When Al2Si2SO5 (Cm) is calculated with DFT-r2SCAN, the average volume per atom is 11.8 Å^3/atom. We ran LAK on a Ga-on-Pb substitution in PbCdSn2Te4 (P2/m) (1 in every 4 substituted) and found that its calculated gap between the highest occupied and lowest unoccupied levels is 0.000 eV. When the (100) surface plane of Cs2RhF4Cl2 (I4/mmm) (thickness t = 6.9 Å) is calculated with HSE03, the CBM depth below vacuum is 5.42 eV. We ran DFT-r2SCAN on a neutral Al-on-Co antisite defect (next to 12 Co) in Co7Al (Fm-3m) (32-atom supercell, Al-rich conditions) and found that its E_f is -0.96 eV. We ran DFT-r2SCAN on a neutral Cu-on-Ag antisite defect (site 1 of 2) in Au12Ag3Cu (P4/mmm) (32-atom host supercell) and found that its avg. 1NN radial relaxation around the defect (+ outward, − inward) is -0.042 Å and its largest displacement magnitude among host-lattice atoms is 0.065 Å. When the (11-20) surface of In5Te2SeS2 (R-3m) (4.1 Å film) is calculated with DFT-r2SCAN, the surface energy per unit area is 0.15 J m-2. When Ga substituting for Ta in TaSi2 (P3112) (1 in 9) is calculated with DFT-PBEsol (remark: doubtful: the average over energy may be far from the value at the Fermi level itself, and can even change the other way), the density of states within about 0.4 eV of the Fermi energy is 0.301 states/eV per atom. We ran DFT-r2SCAN on an Ir-on-Ag substitution in monoclinic silver carbonate (Ir doping level: 25%) (remark: doubtful) and found that its M_tot per cell is 0.333 μB and its maximum spin magnetic moment on a single atom is 0.214 μB. We ran DFT (LDA) on Ti2NbAl3 (P-3m1) and found that its density of states within about 0.4 eV of the Fermi energy is 0.706 states/eV per atom. We ran r²SCAN+D3(BJ)-ATM on the (001) surface of Ba2CuO4 (I4/mmm) (6.4 Å film) and found that its surface energy per unit area is 0.51 J m-2. When a neutral O interstitial in La4Te2SeS (P2/m) (32-atom cell, from the pure elements) is calculated with DFT-HSE06 (remark: doubtful: it includes the strain energy of another functional's geometry), the E_f is -4.34 eV. As measured, MgZn2O3 (alloy, P63mc) has a band gap of 3.99 eV (film, optical transmission). We ran r²SCAN+rVV10 on MgZn2O3 (Amm2) and found that its calculated width of the largest electronic gap close to E_F is 1.664 eV and its calculated gap between the highest occupied and lowest unoccupied levels is 1.664 eV.